DFT results

Within PBE, SnSi<sub>11</sub> (No. 8) (ε = -2.25% along [001], all other strain components zero) is found to have a harmonic average of the effective mass of holes over crystal directions of 0.214 m0, an E(ε) − E(0) of 5.796 meV/atom and an axial stress under uniaxial loading (tensile positive) of -3.910 GPa. Within MACE-MPA-0 (machine-learned potential), RbBr (P63/mmc) is found to have a formation energy of -1.84 eV/atom. As measured, RbBr (Fm-3m) has a formation enthalpy of -389.2 kJ/mol (298 K). Sc<sub>2</sub>InAlN<sub>4</sub> (No. 12) was studied in PET-OMat-S (machine-learned potential), where its softest optical mode frequency at q = 0 (negative if unstable) equals 142.9 cm-1. Within LDA, wurtzite CdTe (P63mc) is found to have a computed lowest direct bandgap of 0.668 eV. Experiment gives CdTe (P63mc) a band gap of 1.47 eV (film, UV-Vis absorption).